First-principles data

Compound; Symmetry; System; Functional; Remark; Result; experiment
AuCa; Cmcm; -; r2SCAN; -; "a-axis length 4.036 Å; cell length b 11.04 Å; c-axis length 4.535 Å; density 7.794 g cm⁻³; average nearest-neighbor distance 2.982 Å"; -
Pt2Se3Te; P3m1; -2% uniaxial strain along [1-100]; r2SCAN+D3(BJ); -; "a-axis length 3.768 Å; c-axis length 10.47 Å; density 9.617 g cm⁻³; average nearest-neighbor distance 2.543 Å; minimum first-shell distance around Se 2.517 Å; maximum first-shell Se–neighbour separation r_max 2.558 Å"; -
GaIn2BAs4; Pmm2; -; HSE06; -; "a-axis length 3.960 Å; cell length b 7.949 Å; c-axis length 5.807 Å; density 5.540 g cm⁻³; average nearest-neighbor distance 2.331 Å; mean In–neighbor distance (4 nearest neighbors) 2.597 Å"; -
NbScGe; P4/nmm; -; r2SCAN; -; "a-axis length 3.921 Å; c-axis length 7.413 Å; density 6.132 g cm⁻³; average nearest-neighbor distance 2.798 Å"; -
AsS; C2/m; -; rVV10; -; "a-axis length 12.92 Å; cell length b 3.453 Å; c-axis length 4.393 Å; density 3.653 g cm⁻³; average nearest-neighbor distance 2.338 Å; mean S–neighbor distance (2 nearest neighbors) 2.338 Å"; AsS (realgar, P21/c): density = 3.6 g/cm³ (given as specific gravity)
Al3GaIn2N6; P3m1; -; r2SCAN; -; "a-axis length 3.255 Å; c-axis length 15.99 Å; density 5.256 g cm⁻³; average nearest-neighbor distance 1.933 Å"; -
Ti6O; P-31m; +1% uniaxial strain along [11-20]; r2SCAN; -; "a-axis length 5.099 Å; c-axis length 4.719 Å; density 4.705 g cm⁻³; average nearest-neighbor distance 2.089 Å; minimum first-shell distance around Ti 2.084 Å; maximum first-shell Ti–neighbour separation r_max 2.099 Å"; unstrained Ti6O (P-31m): a = 5.13, c = 4.74 Å (diffraction)
ZrSiC2; P3m1; at 5 GPa; r2SCAN; -; "a-axis length 3.345 Å; c-axis length 5.360 Å; density 4.581 g cm⁻³; average nearest-neighbor distance 1.938 Å; minimum first-shell distance around Si 1.838 Å; maximum first-shell Si–neighbour separation r_max 1.994 Å"; -
GaZn2Zr; P4/mmm; -; r2SCAN; -; "a-axis length 3.987 Å; c-axis length 4.126 Å; density 7.386 g cm⁻³; average nearest-neighbor distance 2.819 Å"; -
BeGeN2; I-42d; -; r2SCAN; -; "a-axis length 4.182 Å; c-axis length 8.439 Å; density 4.934 g cm⁻³; average nearest-neighbor distance 1.796 Å; minimum first-shell distance around Be 1.774 Å; maximum first-shell Be–neighbour separation r_max 1.774 Å"; -
ZnAu; P213; -; r2SCAN; -; "a-axis length 5.027 Å; density 13.72 g cm⁻³; average nearest-neighbor distance 2.666 Å"; -
Ag2Au4YLa5; I4mm; -; r2SCAN; -; "a-axis length 5.314 Å; c-axis length 22.54 Å; density 9.327 g cm⁻³; average nearest-neighbor distance 3.197 Å"; -
RhIr5Si4; C2/m; +3.6% biaxial strain in the (001) plane; r2SCAN; -; "a-axis length 12.77 Å; cell length b 4.131 Å; c-axis length 6.823 Å; density 13.19 g cm⁻³; average nearest-neighbor distance 2.419 Å; minimum first-shell distance around Ir 2.385 Å"; -
CsH2N; Cm; -1% biaxial strain in the (100) plane; r2SCAN; -; "a-axis length 7.370 Å; cell length b 4.959 Å; c-axis length 4.202 Å; density 3.324 g cm⁻³; average nearest-neighbor distance 1.514 Å; minimum first-shell distance around Cs 2.983 Å"; unstrained CsH2N (tetragonal, P4/nmm): density = 3.7 g/cm³ (298 K)
InAg5; P2/m; -; r2SCAN; doubtful: the k-mesh, or the interpolation on it, may be too coarse; "a-axis length 4.166 Å; cell length b 4.145 Å; c-axis length 6.597 Å; average nearest-neighbor distance 2.913 Å"; -
Sn2GeSTe2; Cm; -; PBEsol; -; "a-axis length 7.310 Å; cell length b 4.221 Å; c-axis length 10.47 Å; density 6.142 g cm⁻³; average nearest-neighbor distance 2.880 Å; mean Ge–neighbor distance (6 nearest neighbors) 2.889 Å"; -